Simulation summary

Within DFT (r2SCAN), LaInOSe2 (P4/nmm) is found to have a linear pressure coefficient of Eg of -65.2 meV/GPa, a theoretical slope of Eg versus the natural logarithm of volume of 4.42 eV, a theoretical derivative of the smallest direct gap with respect to ln V of 4.15 eV and a bulk modulus B of 67.7 GPa. Within r²SCAN+rVV10, La2SeS2 (P-3m1) is found to have a linear pressure coefficient of Eg of 5.1 meV/GPa, a theoretical slope of Eg versus the natural logarithm of volume of -0.31 eV, a theoretical derivative of the smallest direct gap with respect to ln V of 1.86 eV and a bulk modulus B of 60.4 GPa. matteuccite (NaHSO4·H2O) was studied in DFT (r2SCAN), where its linear pressure coefficient of Eg equals 140 meV/GPa, its theoretical slope of Eg versus the natural logarithm of volume equals -3.88 eV, its theoretical derivative of the smallest direct gap with respect to ln V equals -3.88 eV and its bulk modulus B equals 27.7 GPa. Cu2CdSiS4 (Pmn21) was studied in DFT (r2SCAN), where its linear pressure coefficient of Eg equals 55.2 meV/GPa, its theoretical slope of Eg versus the natural logarithm of volume equals -4.42 eV, its theoretical derivative of the smallest direct gap with respect to ln V equals -4.42 eV and its bulk modulus B equals 80.2 GPa. Cd(H2PO3)2·H2O (P-1) was studied in r²SCAN+rVV10, where its linear pressure coefficient of Eg equals 44.4 meV/GPa, its theoretical slope of Eg versus the natural logarithm of volume equals -1.47 eV, its theoretical derivative of the smallest direct gap with respect to ln V equals -1.09 eV and its bulk modulus B equals 33.0 GPa. Within DFT (r2SCAN), CuAuAl2O4 (P-6m2) is found to have a linear pressure coefficient of Eg of 6.3 meV/GPa, a theoretical slope of Eg versus the natural logarithm of volume of -1.18 eV, a theoretical derivative of the smallest direct gap with respect to ln V of 3.63 eV and a bulk modulus B of 187 GPa. Within DFT (r2SCAN), Na2PdO3 (C2/m) is found to have a linear pressure coefficient of Eg of 22.4 meV/GPa, a theoretical slope of Eg versus the natural logarithm of volume of -2.36 eV, a theoretical derivative of the smallest direct gap with respect to ln V of -2.50 eV and a bulk modulus B of 106 GPa. Ta2FeNiSn2 (I-42d) was studied in DFT (r2SCAN), where its linear pressure coefficient of Eg equals 2.4 meV/GPa, its theoretical slope of Eg versus the natural logarithm of volume equals -0.42 eV, its theoretical derivative of the smallest direct gap with respect to ln V equals -0.47 eV and its bulk modulus B equals 174 GPa. scandium carbodiimide (Sc2(CN2)3) (C2/m) was studied in DFT (r2SCAN), where its linear pressure coefficient of Eg equals -1.5 meV/GPa, its theoretical slope of Eg versus the natural logarithm of volume equals 0.16 eV, its theoretical derivative of the smallest direct gap with respect to ln V equals -1.24 eV and its bulk modulus B equals 111 GPa. KMgP (P4/nmm) was studied in DFT (r2SCAN), where its linear pressure coefficient of Eg equals 162 meV/GPa, its theoretical slope of Eg versus the natural logarithm of volume equals -5.30 eV, its theoretical derivative of the smallest direct gap with respect to ln V equals -5.61 eV and its bulk modulus B equals 32.8 GPa. CaAg2GeF8 (P2/m) was studied in DFT (r2SCAN), where its linear pressure coefficient of Eg equals -10.8 meV/GPa, its theoretical slope of Eg versus the natural logarithm of volume equals 0.26 eV, its theoretical derivative of the smallest direct gap with respect to ln V equals 0.43 eV and its bulk modulus B equals 23.8 GPa. Y3Ga3Cr2O12 (Ia-3d) was studied in r²SCAN+U, where its linear pressure coefficient of Eg equals 10.3 meV/GPa, its theoretical slope of Eg versus the natural logarithm of volume equals -1.81 eV, its theoretical derivative of the smallest direct gap with respect to ln V equals -1.73 eV, its fractional change in magnetic moment per fractional change in volume equals 0.12 and its bulk modulus B equals 177 GPa. Within DFT (r2SCAN), La2MnAlS6 (P21/c) is found to have a linear pressure coefficient of Eg of 10.7 meV/GPa, a theoretical slope of Eg versus the natural logarithm of volume of -0.74 eV, a theoretical derivative of the smallest direct gap with respect to ln V of -0.65 eV, a fractional change in magnetic moment per fractional change in volume of 0.31 and a bulk modulus B of 68.8 GPa. Within r²SCAN+U, distorted trirutile CrTa2O6 is found to have a linear pressure coefficient of Eg of -54.6 meV/GPa, a theoretical slope of Eg versus the natural logarithm of volume of 9.26 eV, a theoretical derivative of the smallest direct gap with respect to ln V of 8.07 eV, a fractional change in magnetic moment per fractional change in volume of 0.26 and a bulk modulus B of 170 GPa. MgGaRhO4 (Imma) was studied in DFT (r2SCAN), where its linear pressure coefficient of Eg equals 13.5 meV/GPa, its theoretical slope of Eg versus the natural logarithm of volume equals -2.69 eV, its theoretical derivative of the smallest direct gap with respect to ln V equals -2.69 eV and its bulk modulus B equals 200 GPa. In experiments on AgGaO2 (R-3m), the bulk modulus is 172 GPa (delafossite, powder, high-pressure X-ray diffraction). Within DFT (r2SCAN), alpha-silver gallate is found to have a linear pressure coefficient of Eg of 17.9 meV/GPa, a theoretical slope of Eg versus the natural logarithm of volume of -2.80 eV, a theoretical derivative of the smallest direct gap with respect to ln V of -4.41 eV and a bulk modulus B of 157 GPa.